Computed values

Crystal & Space group & Functional & Volume [Å³/atom] & experiment \\
\hline
δ′-NbN & - & DFT (r2SCAN) & 11 & volume = 10.55 Å³/atom (diffraction) \\
monoclinic PbY2SnTa2O12 & P2/c, No. 13 & DFT (r2SCAN) & 13 & - \\
orthorhombic Ti3P & Cmcm, No. 63 & DFT (PBEsol) & 15 & - \\
hexagonal Zr3SiB5 & P-62m, No. 189 & DFT (r2SCAN) & 11 & - \\
trigonal GaAl5O9 & P-3, No. 147 & DFT (r2SCAN) & 9 & - \\
orthorhombic Bi2GeO5 & Cmc21, No. 36 & DFT (r2SCAN) & 15 & volume = 14.46 Å³/atom (diffraction) \\
olivine-type Cd2GeO4 & Pnma & DFT (r2SCAN) & 14 & volume = 13.54 Å³/atom (diffraction) \\
cubic Sc6In2O & Fm-3m, No. 225 & DFT (r2SCAN) & 20 & - \\
rhombohedral Ta3WC3 & R3m, No. 160 & DFT (r2SCAN) & 12 & - \\
monoclinic Cd3GeO5 & P21, No. 4 & DFT (r2SCAN) & 14 & - \\
ThNi2RuBe2 & Cmmm & DFT (r2SCAN) & 13 & - \\
tetragonal YPa2C3 & I41/amd, No. 141 & DFT (r2SCAN) & 17 & - \\